crystal & space group & case & method & remark & result & expt. \\
\hline
AgCd$_2$GaO$_4$ & I$\bar{4}$2m & - & SevenNet-l3i5 (machine-learned potential) & - & modulus of rigidity (Hill average) 20.43 GPa; modulus of elasticity (Hill average) 57.29 GPa; second-order elastic constant C$_{11}$ 123.5 GPa; second-order elastic constant C$_{12}$ 97.65 GPa; second-order elastic constant C$_{13}$ 88.71 GPa; second-order elastic constant C$_{33}$ 97.47 GPa & - \\
(10$\bar{1}$0) PdNi$_5$ surface & P$\bar{6}$2m & 3.8 Å slab & r2SCAN & - & E$_{vac}$ − E$_F$ 4.32 eV & - \\
Ti3SnH & Pm-3m & neutral Sn-on-Ti antisite, 35-atom cell, from the pure elements & r2SCAN & - & defect formation energy 1.03 eV & - \\
Cd6S5Se & R3 & neutral S vacancy (site 3 of 3), 24-atom cell & r2SCANh & - & calculated width of the largest electronic gap close to E$_F$ 2.050 eV; calculated highest occupied to lowest unoccupied eigenvalue gap 2.050 eV & - \\
Ba2ScPd4Sn3 & P-4m2 & neutral Pd vacancy (site 3 of 3), 30-atom cell, from the pure elements & HSE06 & doubtful: it includes the strain energy of another functional's geometry & defect formation energy 2.15 eV & - \\
La$_2$RuPt$_3$As$_4$ & P$\bar{4}$m2 & neutral vacant As site (site 2 of 3), 30-atom simulation cell & HSE06 & - & density of states within about 0.4 eV of the Fermi energy 0.406 states/eV per atom & - \\
(100) SrMg$_2$InGe surface & I4mm & 9.1 Å slab & PBEsol & - & calculated electronic band gap 0.00 eV & - \\
(100) LaAg$_2$Al$_2$ surface & I4/mmm & 6.7 Å slab & r2SCAN & - & density of states within about 0.2 eV of the Fermi energy 0.704 states/eV per atom & - \\
Cu$_2$Sn$_3$ & - & (0001) slab, thickness ~13 Å, In replacing the outermost Sn atoms & PBEsol+SOC & - & E$_{vac}$ − E$_F$ 4.05 eV & - \\
CoPt$_3$Cu$_3$ & R3m & - & MACE-MPA-0 (machine-learned potential) & - & second-order elastic constant C$_{44}$ 40.25 GPa; Poisson's ratio ν$_H$ in the Hill approximation 0.350; v$_L$ (polycrystal) 4.295 km s⁻¹; shear sound speed (polycrystalline) 2.065 km s⁻¹; Debye characteristic temperature from elastic data 288.6 K & - \\
UAuCu$_4$ & F$\bar{4}$3m & neutral Cu-on-U antisite defect, 24-atom simulation cell & HISS & not the ground state & density of states within about 0.4 eV of the Fermi energy 0.348 states/eV per atom; spin polarization near E$_F$ 7.09 %; total magnetization of the cell 7.167 μB; maximum atom-resolved spin moment 1.982 μB & - \\
Sc$_2$PdSi$_2$ & - & (100) slab, slab thickness of about 13 Å, indexed in the ordered cell, Sc atoms nearest the surface replaced with Lu & rev-vdW-DF2 & - & density of states within about 0.2 eV of the Fermi energy 0.602 states/eV per atom & - \\
SnSi$_{11}$ & P31m & - & HSEsol & - & calculated width of the largest electronic gap close to E$_F$ 0.808 eV; calculated highest occupied to lowest unoccupied eigenvalue gap 0.808 eV & - \\
(010) La$_2$Fe$_2$Al$_2$C surface & C2/m & 10.5 Å slab & r2SCAN+rVV10 & - & E$_{vac}$ − E$_F$ 3.65 eV & - \\
(110) ordered Hf$_{0.5}$Ti$_{0.5}$Ge$_2$ surface & C2/m & 8.9 Å slab & PBEsol & - & surface energy per unit area 1.35 J/m² & - \\
Cd$_2$SnSiO$_6$ & R3 & Ga dopant on a Sn site, 1 of 4 replaced & LDA & - & total magnetization of the cell 1 μB; maximum atom-resolved spin moment 0.094 μB & - \\
(110) MnPd$_4$Al$_5$ surface & P4/mmm & 8.5 Å slab & HSE06 & - & E$_{vac}$ − E$_F$ 4.76 eV & - \\
FeNi$_2$S$_4$ & I4$_1$/amd & neutral Ni-on-S antisite defect, 28-atom supercell, elemental reference states & r2SCAN & doubtful & defect formation energy 0.72 eV & - \\
Zr5Ru & C2/m & (100) surface, 5.1 Å film & r2SCAN & - & density of states within about 0.2 eV of the Fermi energy 1.366 states/eV per atom & - \\
(010) Pd$_2$Ni$_3$GeSi$_3$ surface & Amm2 & 5.4 Å slab & HSE06 & - & density of states within about 0.2 eV of the Fermi energy 0.439 states/eV per atom & - \\
La$_5$B$_2$N$_4$O$_2$ & P$\bar{1}$ & Cl dopant on an O site, 1 of 4 replaced & PBEsol & - & density of states within about 0.4 eV of the Fermi energy 0.266 states/eV per atom & - \\
Ba$_2$Sr$_4$MgIn & P4mm & - & HSE06 & - & calculated electronic band gap 0.00 eV & - \\
WCuAl & P3112 & (0001) surface, 8.5 Å film & r2SCAN+SOC & - & density of states within about 0.2 eV of the Fermi energy 0.638 states/eV per atom & - \\
In3Se2 & R-3m & (10-11) surface, 10.5 Å film & r2SCAN+D4 & - & calculated electronic band gap 0.00 eV & - \\
Pt$_2$Au$_{13}$ & P$\bar{1}$ & neutral vacant Au site (site 6 of 7), Au-rich environment, 30 atoms per supercell & PBEsol & - & defect formation energy 0.84 eV & - \\
Cd$_7$Se$_2$Te$_5$ & R3m & - & MS1 & - & calculated width of the largest electronic gap close to E$_F$ 0.555 eV; calculated highest occupied to lowest unoccupied eigenvalue gap 0.555 eV & Cd7Se2Te5 (alloy, F-43m): band gap = 1.39 eV (film, 295 K, band-edge) \\
MgVO3 & Cmcm & (110) surface, 14.0 Å film & N12-SX & - & total magnetic moment per atom 0.20 μB per atom & - \\
ordered Si$_{0.5}$Sn$_{0.5}$ & P$\bar{3}$m1 & P dopant on a Si site (next to 4 Sn), x_P = 25% & r2SCAN & - & cell parameter a 4.309 Å; c lattice constant 13.61 Å; mean distance between the dopant and its 4 nearest neighbours 2.598 Å; relative change in mean atomic volume 0.727 % & - \\
Li2V2Os2SnPb & P-4m2 & - & PET-MAD-S 1.6+D3(BJ) (machine-learned potential) & - & enthalpy of mixing ΔH$_{mix}$ from the F$\bar{4}$3m end members LiVOsSn and LiVOsPb -2.091 meV per atom & - \\
(111) L12 YPd$_3$ surface & - & 11.7 Å slab & sX-LDA & - & E$_{vac}$ − E$_F$ 4.15 eV & - \\
Cs$_2$SbOF$_5$ & I4mm & - & HISS & - & calculated minimum direct band gap 6.147 eV & - \\
TlHfS2Cl & P21/m & (001) surface, 8.4 Å film & r2SCAN & - & EA 4.47 eV & - \\